With PBE+D3(BJ), we obtain for tetradymite-type Sb2SeTe2 (space group R-3m) (+1.5% biaxial strain in the (0001) plane) (remark: without LO-TO splitting) an ω_max(Γ) of 175 cm⁻¹. In the lab, unstrained Sb2SeTe2 (rhombohedral tetradymite-type, R-3m) shows a highest zone-centre phonon of 168 cm⁻¹ (300 K, polarised micro-Raman).